Within PBE, CeB4C2 [I4/mmm] is found to have a B_0 of 232 GPa. Gd2O2Te (gadolinium oxytelluride) [P-3m1] was studied in r2SCAN, where its B_0 equals 100 GPa. IrGd [Fm-3m] was studied in r2SCAN, where its B_0 equals 102 GPa. Within r2SCAN+rVV10, Sr3UO6 (tristrontium uranate) [P21/c] is found to have a B_0 of 105 GPa. Pt2Lu [Fd-3m] was studied in r2SCAN, where its B_0 equals 189 GPa. Within r2SCAN+rVV10, HgF2 (mercuric fluoride) [Pnma] is found to have a B_0 of 103 GPa. As measured, HgF2 (Fm-3m) has a bulk modulus of 94.4 GPa (powder, high-pressure X-ray diffraction). spinel magnesium chromite was studied in PBE, where its B_0 equals 170 GPa. Experimentally, it has a bulk modulus of 189.6 GPa (with its pressure derivative fixed at 4, by X-ray diffraction, on a single crystal). Be3Na4Si3As2 [Pmm2] was studied in r2SCAN+rVV10, where its B_0 equals 48 GPa. Within r2SCAN, KAg2BaTe4 [I4mm] is found to have a B_0 of 30 GPa. Within r2SCAN+rVV10, NaCuSe [P4/nmm] is found to have a B_0 of 49 GPa. GdTlTe2 [R-3m] was studied in r2SCAN, where its B_0 equals 33 GPa. Within r2SCAN, Tl2Nb4C3 [P-3m1] is found to have a B_0 of 158 GPa. EuIr4B4 [P42/n] was studied in PBE, where its B_0 equals 224 GPa. Within r2SCAN, ThYbB4C4 [P4/m] is found to have a B_0 of 181 GPa. InMoTi2 [Fm-3m] was studied in r2SCAN, where its B_0 equals 151 GPa. AcF3 (actinium fluoride) [P63/m] was studied in r2SCAN+rVV10, where its B_0 equals 46 GPa.